Computed values

Yb-doped zinc-blende GaN (16.7% of cations replaced), fully relaxed, single Ga40Yb8N48 SQS by r2SCAN+rVV10 (remark: not checked against measurements) -> lattice parameter a 4.596 Å
polar orthorhombic (Pca21) Hf0.5Zr0.5O2 with Ce on 18.8% of the cation sites, stress-free, one quasi-random Hf13Zr13Ce6O64 cell by DFT (LDA) -> lattice parameter a 5.239 Å, b 5.086 Å, c-axis lattice parameter 5.102 Å
TiO2 in the anatase structure with Ti-site substitution of 1 Ce per 16 f.u., stress-free, space group C2, the ideal anatase cell's axes a ≤ b by DFT (LDA) (remark: not checked against measurements) -> lattice parameter a 3.768 Å, lattice constant b 3.768 Å, c-axis lattice constant 9.641 Å, V/Z 34.23 Å3
wurtzite Al0.67Sc0.33N with Be on 2.08% of the cation sites and O on 2.08% of the anion sites, stress-free, one quasi-random Al31Sc16BeN47O cell by DFT-r2SCAN (remark: not checked against measurements) -> lattice parameter a 3.263 Å, c-axis lattice parameter 5.002 Å
Zr3Al2 (P42/mnm) by DFT-r2SCAN -> lattice parameter a 7.658 Å, c-axis lattice parameter 6.984 Å [lab value: a = 7.632, c = 6.997 Å]
Ca+V co-substituted rocksalt AlN (cation-site fractions: 8.33% Ca, 4.17% V), fully relaxed, single Al42Ca4V2N48 SQS by DFT-PBEsol (remark: not checked against measurements) -> lattice parameter a 4.129 Å
anatase TiO2 with 2 Lu for Ti and 1 O vacancy in 12 formula units, lowest arrangement found, stress-free, space group P1, the ideal anatase cell's axes a ≤ b by DFT (LDA) (remark: not checked against measurements) -> lattice parameter a 3.753 Å, lattice constant b 3.813 Å, c-axis lattice constant 9.850 Å, V/Z 35.24 Å3, maximum lattice angle deviation from 90° 0.3 °
wurtzite Al0.75Sc0.25N doped with Hf (6.25% of cation sites), charge-compensated by cation vacancies (2.08% of cation sites), (0001) layer biaxially strained by -2%, one Al32Sc12Hf3N48 quasirandom cell, no configurational averaging by DFT-PBEsol (remark: not checked against measurements) -> lattice parameter a 3.216 Å, c-axis lattice parameter 5.026 Å
rutile phase of TiO2, (100) film at -1% biaxial strain, space group Pnnm, the ideal rutile cell's axes by DFT-PBEsol (remark: not checked against measurements; its symmetry isn't settled) -> lattice parameter a 4.649 Å, lattice constant b 4.547 Å, c-axis lattice constant 2.910 Å, V/Z 30.76 Å3
zirconium-doped zinc blende Al0.75Sc0.25N, 18.8% of cation sites, with vacancy compensation on 6.25% of cation sites, fully relaxed, single Al24Sc12Zr9N48 SQS by DFT-PBEsol (remark: not checked against measurements) -> lattice parameter a 4.608 Å
Ga2Au2Sr (P4/nmm, no. 129) by DFT-r2SCAN -> lattice parameter a 4.503 Å, c-axis lattice parameter 10.535 Å
AlN with 8.33% cation-site Gd doping in the layered-hexagonal (h-BN-type) phase, layers held planar, wz (0001) in-plane lattice, ε∥ = -2%, 1 SQS, Al44Gd4N48 by r2SCAN+rVV10 (remark: not checked against measurements) -> lattice parameter a 3.105 Å, c-axis lattice parameter 4.740 Å